Computed values

Q: What does PBEsol give for BaCa3O4 [C2/m] (-2.25% biaxial strain in the (010) plane)?
A: The atomic volume is 15.0 Å³/atom.

Q: What does PBE give for In3Na5O4 [No. 69]?
A: The atomic volume is 17.9 Å³/atom.

Q: What does SevenNet-l3i5 (machine-learned potential) give for WMoN2 [Pmm2] (-0.75% uniaxial strain along [010])?
A: The atomic volume is 10.4 Å³/atom.

Q: What does PET-OMAD-S (machine-learned potential) give for GaAl5As6 [P3m1]?
A: The atomic volume is 22.9 Å³/atom.

Q: What does PBE give for wurtzite aluminum phosphide [No. 186]?
A: The atomic volume is 20.9 Å³/atom.

Task: estimate the optB88-vdW result for WRuIrCo [No. 47] (+0.75% axial strain in the [100] direction).
Answer: atomic volume 13.7 Å³/atom

Task: estimate the MACE-MPA-0 (machine-learned potential) result for ordered Ba0.5Sr0.5TiO3 [No. 44].
Answer: atomic volume 12.9 Å³/atom

Task: estimate the PBE+D3(BJ) result for AlB3N2P2 [No. 156] (biaxially strained by -1.2% in the (0001) plane).
Answer: atomic volume 10.4 Å³/atom

Task: estimate the PBEsol result for RhAl3 [P-6m2].
Answer: atomic volume 15.1 Å³/atom

Task: estimate the MACE-MPA-0 (machine-learned potential) result for LuMg2 [Fd-3m].
Answer: atomic volume 25.1 Å³/atom

When unstrained Ti2N (I41/amd) is measured, the volume is 12.58 Å³/atom (diffraction).
Task: estimate the PET-OMAD-S (machine-learned potential) result for delta′-dititanium nitride (biaxially strained by -2% in the (001) plane).
Answer: atomic volume 12.0 Å³/atom

When BaSnO3 (Pm-3m) is measured, the volume is 13.87 Å³/atom (diffraction).
Q: What does PBE give for cubic barium stannate?
A: The atomic volume is 14.6 Å³/atom.